First-principles data

## bridgmanite (MgSiO3) [Pnma]
rigid-ion Morse (force field) results
volume: 8.7 Å³/atom
experimental value: volume = 8.13 Å³/atom (diffraction)

## Mg3ZnO4 [Cmmm]
WC results
volume: 9.6 Å³/atom

## Cd2SeTe [P3m1, No. 156]
GGA-PBE results
volume: 32.7 Å³/atom

## CuInSnGeO6 [R3, No. 146]
r²SCAN results
volume: 11.5 Å³/atom